DFT results

Task: estimate the the study of adsorption in HSE06+D4 (starting from r2SCAN+rVV10's structures) result for the (100) surface of Pb7SnTe8 (space group Fm-3m) (remark: on one of two sides that nearly tie).
Answer: adsorption energy of S by HSE06+D4 0.88 eV and adsorption energy of O less that of S by HSE06+D4 1.195 eV

Q: What does r2SCAN+rVV10 give for DyK₂Cl₅ (space group No. 62) (remark: 4f moments left out)?
A: The magnetic moment is 0.00 μB/atom.

Q: What does DFT (r2SCAN) give for Ti₄SiN₃ (space group No. 194)?
A: The volume is 10.9 Å³/atom.

Task: estimate the hybrid DFT (HSE06) result for SnHf₃O₈ (space group No. 3).
Answer: volume 12.2 Å³/atom

Task: estimate the DFT (r2SCAN) result for AuCu3-type In₃Y(111).
Answer: surface energy 0.68 J/m2

Q: What does r2SCANh give for BiGa31O48 (space group P1)?
A: The calculated band gap is 2.70 eV.

Task: estimate the DFT (r2SCAN) result for Ir₂Ni₃ (space group No. 139).
Answer: spin polarisation of the current, negative for the minority spin 0.00 %, lowest plasma frequency of any direction 5.29 eV, highest plasma frequency of any direction 6.42 eV, resistivity times mean free path 5.9 10⁻¹⁶ Ω m², resistivity times mean free path, along the best axis 5.3 10⁻¹⁶ Ω m² and resistivity times mean free path, along the worst axis 7.5 10⁻¹⁶ Ω m²

Q: What does r2SCAN+rVV10 give for the (012) surface of Sc5Ni4Ge6 (space group Immm) (no spin)?
A: The work function is 3.96 eV.

Q: What does r2SCAN+rVV10 give for A15 IrNb₃(321)?
A: The surface energy is 3.18 J/m2.

Task: estimate the G0W0 with spin-orbit coupling result for Pb3TiO5 (space group P21).
Answer: calculated band gap 3.88 eV

Q: What does DFT (r2SCAN) give for Ir₂Mn (space group No. 8)?
A: The density is 17.36 g/cm³, the energy above competing phases is 46 meV/atom, the cohesive energy is 6.10 eV/atom and the states at Fermi level is 0.64 per eV per atom.

Task: estimate the DFT (r2SCAN) result for half-Heusler LuNiSb (space group F-43m).
Answer: shear modulus 69 GPa and Young's modulus 169 GPa

Q: What does the study of a defect (r2SCAN, against HSE06's band edges, with one trapped carrier's self-interaction removed) give for interstitial Be in ZrO2 (space group P42/nmc)?
A: The defect's formation energy in mid-gap, under the growth that favours it is -1.19 eV and the interstitial's formation energy in mid-gap, from its element is -1.81 eV.

Task: estimate the r2SCAN+rVV10 result for Ag16Sn7RuTe8S16 (space group P1).
Answer: formation energy -0.21 eV/atom

Q: What does r2SCAN+rVV10 give for CuCe₂Ge₃ (space group No. 187)?
A: The elongation of the equilibrium shape is 1, the flatness of the equilibrium shape is 1.07, the mean surface energy of the equilibrium shape is 1.15 J/m², the formation energy of a 5 nm particle is -0.485 eV per atom and the sphericity of the equilibrium shape is 0.95.

Task: estimate the the study of doping limits (r2SCAN, against HSE06's band edges) result for pyrochlore Zr₂Nd₂O₇.
Answer: n-type doping limit below the conduction-band bottom 0.68 eV and p-type doping limit above the valence-band top 1.33 eV

Q: What does r2SCAN+rVV10 give for HgCu₂SiS₄(110) (space group No. 31)?
A: The surface energy is 0.42 J/m2.

Task: estimate the the study of adsorption in HSE06+D4 (starting from r2SCAN's structures) result for Cu₂SrLi₄(010) (space group No. 65).
Answer: adsorption energy of H by HSE06+D4 -0.79 eV, adsorption energy of CO by HSE06+D4 -1.29 eV and adsorption energy of H less that of CO by HSE06+D4 0.50 eV

Task: estimate the DFT (r2SCAN) result for Pr2Ni7P4 (space group Pmn21).
Answer: density 7.39 g/cm³, energy above competing phases 1 meV/atom and states at Fermi level 0.53 per eV per atom

Task: estimate the DFT (r2SCAN) result for H₁₀B₂N₂ (space group No. 7).
Answer: volume 7.5 Å³/atom

Task: estimate the DFT (r2SCAN) result for the (02-1) surface of Lu4Ti3O12 (space group P-1).
Answer: surface energy 0.83 J/m2

Q: What does hybrid DFT (HSE06) give for wurtzite-stannite Cu2CdGeS4 (space group Pmn21)?
A: The volume is 20.1 Å³/atom.
Measurements on it find a volume of 19.85 Å³/atom (diffraction).

Task: estimate the r2SCAN+rVV10 result for Bi₄Pt₃Te₂ (space group No. 4).
Answer: magnetic moment 0.00 μB/atom

Task: estimate the DFT (r2SCAN) result for ZnBaO₂ (space group No. 152).
Answer: depth of the self-trapped hole's level 0.81 eV and hole self-trapping energy 0.29 eV

Task: estimate the r2SCAN+rVV10 result for GaO(CH₄N₂)(CH₄PO₃N₂)(CH₅PO₃N₂)₂(OH)₂ (space group No. 1).
Answer: calculated band gap with spin-orbit coupling 0.48 eV

Task: estimate the RPBE result for Ni₃CoSi₄(001) (space group No. 11) (spin-paired calculation).
Answer: surface energy 1.58 J/m2

Q: What does DFT (r2SCAN) give for monoclinic Ni₃Ta?
A: The bulk modulus is 244 GPa.

Q: What does r2SCAN+rVV10 give for Ag₂KPS₄ (space group No. 121)?
A: The shear modulus is 16 GPa and the Young's modulus is 42 GPa.

Q: What does DFT (r2SCAN) give for L12 Mn₃Sb?
A: The bulk modulus is 70 GPa.

Q: What does DFT (r2SCAN) give for Ga₁₆CoBi₇S₃₂ (space group No. 79)?
A: The magnetic moment is 0.04 μB/atom.

Q: What does r2SCAN+rVV10 give for Hg₄MgTe₅ (space group No. 36)?
A: The magnetic moment is 0.00 μB/atom.

Q: What does DFT (r2SCAN) give for NiZrSi₂ (space group No. 55) (elements: metals)?
A: The energy of the cheapest swap of two unlike atoms is 1.51 eV.